full-Heusler Co2FeAl, -3.6% strain applied along the [001] axis by PBEsol => density of states N(E) averaged over approximately EF ± 0.2 eV 0.300 states/eV per atom, mean carrier speed at the Fermi energy 5.576 10⁵ m/s, spin polarization near EF 42.55 %, largest local spin magnetic moment μ_spin 2.717 μ_B, E_strained − E_unstrained 8.618 meV per atom, σ_uniaxial (tensile > 0) -7.074 GPa [experiment: CoFe0.5Al0.5 (Pm-3m): ordered moment = 2.68 μB (film, 10 nm, for Fe, 300 K, XMCD sum rules)]
tetragonal Sc3Pd2Mg (P4/mmm, No. 123) by vdW-DF3-opt1 => density of states N(E) averaged over approximately EF ± 0.2 eV 0.743 states/eV per atom
ZrTiSi2 (Pmn21) by HSE06 => density of states N(E) averaged over approximately EF ± 0.2 eV 0.204 states/eV per atom
cubic TiRuNiAl (F-43m, No. 216) by LDA (remark: doubtful: the average over energy may be far from the value at the Fermi level itself, and can even change the other way) => density of states N(E) averaged over approximately EF ± 0.2 eV 0.721 states/eV per atom
monoclinic Cu2Sn2AsBiSb2 (C2, No. 5) by AM05 => density of states N(E) averaged over approximately EF ± 0.2 eV 0.178 states/eV per atom
tetragonal ordered IrGa0.75Al0.25 (P4/mmm, No. 123) by WC+SOC => density of states N(E) averaged over approximately EF ± 0.2 eV 0.364 states/eV per atom
monoclinic WGeSi (C2/m, No. 12) by LDA => density of states N(E) averaged over approximately EF ± 0.2 eV 0.165 states/eV per atom
V3B4 (Immm), +1% uniaxial strain along [100] by HISS => density of states N(E) averaged over approximately EF ± 0.2 eV 0.265 states/eV per atom, E_strained − E_unstrained 1.734 meV per atom, σ_uniaxial (tensile > 0) 6.880 GPa
hexagonal Hf2Nb2Al3 (P6/mmm, No. 191), using the Hf2Zr2Al3 cell parameters by mBEEF => density of states N(E) averaged over approximately EF ± 0.2 eV 0.748 states/eV per atom
tetragonal Ti2RuZn (P4/mmm, No. 123), +2% strain along [001], no Poisson relaxation by rev-vdW-DF2 => density of states N(E) averaged over approximately EF ± 0.2 eV 0.482 states/eV per atom, mean carrier speed at the Fermi energy 3.054 10⁵ m/s, E_strained − E_unstrained 3.214 meV per atom, σ_uniaxial (tensile > 0) 3.529 GPa
tetragonal ZnSnBi2 (I-42d, No. 122), -0.75% strain applied along the [001] axis by PBEsol => density of states N(E) averaged over approximately EF ± 0.2 eV 0.104 states/eV per atom, E_strained − E_unstrained 0.170 meV per atom, σ_uniaxial (tensile > 0) -0.225 GPa
tetragonal MoCu4 (I4/mmm, No. 139) by r2SCAN => density of states N(E) averaged over approximately EF ± 0.2 eV 0.402 states/eV per atom, direction-averaged ωp 6.537 eV, ħω_p,ab 7.347 eV, Drude plasma frequency for light polarized along c 4.497 eV, orientationally averaged ρλ figure of merit 9.219 10⁻¹⁶ Ω m², bulk resistivity × MFP, basal plane 7.499 10⁻¹⁶ Ω m²
tetragonal Pt8NiPd (P4/m, No. 83) by WC => density of states N(E) averaged over approximately EF ± 0.2 eV 1.703 states/eV per atom, spin polarization near EF -16.10 %, largest local spin magnetic moment μ_spin 0.709 μ_B
cubic TiTa2Mo (F-43m, No. 216) by HSE06 => density of states N(E) averaged over approximately EF ± 0.2 eV 1.216 states/eV per atom, mean carrier speed at the Fermi energy 5.423 10⁵ m/s
ZnSnTe2 (R-3m) by r2SCAN+rVV10 => density of states N(E) averaged over approximately EF ± 0.2 eV 0.174 states/eV per atom
monoclinic ordered Zr0.25Ti0.75Si (Pm, No. 6) by LDA => density of states N(E) averaged over approximately EF ± 0.2 eV 0.319 states/eV per atom